DFT results

Task: estimate the r2SCAN+rVV10 result for Sn2(SO4)3 (R-3).
Answer: volume per atom 13.4 Å3/atom

Task: estimate the r2SCAN result for ZrRh (Cmcm).
Answer: volume per atom 18.1 Å3/atom
Measurements on ZrRh (Pm-3m) find a volume of 17.89 Å³/atom (diffraction).

Task: estimate the r2SCAN result for V3Se4 (C2/m).
Answer: volume per atom 19.4 Å3/atom
In experiments on it, the volume is 18.24 Å³/atom (diffraction).

Q: What does r2SCAN give for double perovskite Ba2YbTaO6?
A: The volume per atom is 14.8 Å3/atom.
Experimentally, it has a volume of 14.77 Å³/atom (diffraction).

Q: What does r2SCAN give for monoclinic Ga2Ge2O7 (C2/m, No. 12)?
A: The volume per atom is 11.2 Å3/atom.

Task: estimate the r2SCAN result for SrLu2O4 (Cmcm).
Answer: volume per atom 14.1 Å3/atom

Task: estimate the r2SCAN result for K3Sm(PO4)2 (P21/m).
Answer: volume per atom 14.1 Å3/atom

Q: What does r2SCAN give for hexagonal lanthanum oxyselenide (P63/mmc, No. 194)?
A: The volume per atom is 20.9 Å3/atom.
Experiment gives La2O2Se (P-3m1) a volume of 20.44 Å³/atom (diffraction).

Task: estimate the r2SCAN result for monoclinic ordered PbZr0.8Ti0.2O3 (Cm, No. 8).
Answer: volume per atom 14.4 Å3/atom

Task: estimate the r2SCAN result for thiogallate-type cadmium thioaluminate.
Answer: volume per atom 22.7 Å3/atom
Experiment gives CdAl2S4 (I-4) a volume of 22.82 Å³/atom (diffraction).

Q: What does r2SCAN give for rhombohedral lithium hexafluorobismuthate (R-3, No. 148)?
A: The volume per atom is 13.2 Å3/atom.
Experimentally, LiBiF6 (R-3) has a volume of 13.55 Å³/atom (diffraction).

Task: estimate the r2SCAN+U result for Ga2AlVO6 (C2/c).
Answer: volume per atom 10.3 Å3/atom

Task: estimate the r2SCAN result for tetragonal Sr3BN3 (P4/mmm, No. 123).
Answer: volume per atom 17.6 Å3/atom

Task: estimate the r2SCAN+U result for monoclinic BaTi2(P2O7)2 (C2/c, No. 15).
Answer: volume per atom 13.0 Å3/atom

Task: estimate the r2SCAN+U result for monoclinic NaMnGe2O6 (C2/c, No. 15).
Answer: volume per atom 11.6 Å3/atom

Q: What does r2SCAN give for hexagonal EuYSi4N7 (P63mc, No. 186)?
A: The volume per atom is 11.8 Å3/atom.

Task: estimate the r2SCAN+rVV10 result for PuBi (Fm-3m).
Answer: volume per atom 33.6 Å3/atom

Q: What does r2SCAN+U give for cubic Cs2NaUCl6 (Fm-3m, No. 225)?
A: The volume per atom is 33.0 Å3/atom.

Q: What does r2SCAN give for monoclinic Ca2TiSn2O8 (C2/m, No. 12)?
A: The volume per atom is 13.3 Å3/atom.

Q: What does r2SCAN give for anti-ThCr2Si2-type La2BiO2?
A: The volume per atom is 23.7 Å3/atom.

Q: What does r2SCAN give for tetragonal BaCdPF (P4/nmm, No. 129)?
A: The volume per atom is 22.5 Å3/atom.

Task: estimate the r2SCAN+U result for alpha′-NaV2O5.
Answer: volume per atom 12.2 Å3/atom
In the lab, it shows a volume of 12.12 Å³/atom (diffraction).

Task: estimate the r2SCAN result for defect chalcopyrite zinc aluminum selenide.
Answer: volume per atom 24.2 Å3/atom
In experiments on it, the volume is 23.58 Å³/atom (diffraction).

Q: What does r2SCAN+rVV10 give for tetragonal silicon ditelluride (I-42d, No. 122)?
A: The volume per atom is 33.2 Å3/atom.

Q: What does r2SCAN give for monoclinic Ba3BiO6 (P21/c, No. 14)?
A: The volume per atom is 18.4 Å3/atom.

Task: estimate the r2SCAN result for Ti4P3 (I-43d).
Answer: volume per atom 14.5 Å3/atom
In the lab, Ti4P3 (I-43d) shows a volume of 14.65 Å³/atom (diffraction).

Q: What does r2SCAN+rVV10 give for BiSeI (Pnma)?
A: The volume per atom is 33.0 Å3/atom.
Experimentally, BiSeI (Pnma) has a volume of 32.34 Å³/atom (293 K, diffraction).

Q: What does r2SCAN give for rhombohedral Ag2Cr3SbS8 (R-3m, No. 166)?
A: The volume per atom is 19.6 Å3/atom.

Task: estimate the r2SCAN+rVV10 result for TlCu(SeO4)(OH) (P21/m).
Answer: volume per atom 13.2 Å3/atom
In experiments on it, the volume is 13.69 Å³/atom (diffraction).

Task: estimate the r2SCAN result for inverse spinel copper(II) gallate (Imma, No. 74).
Answer: volume per atom 10.2 Å3/atom

Q: What does r2SCAN+U give for rhombohedral SrMoF6 (R-3, No. 148)?
A: The volume per atom is 17.3 Å3/atom.

Q: What does r2SCAN give for HgWO4 (C2/c)?
A: The volume per atom is 13.7 Å3/atom.
As measured, HgWO4 (C2/c) has a volume of 13.47 Å³/atom (295 K, diffraction).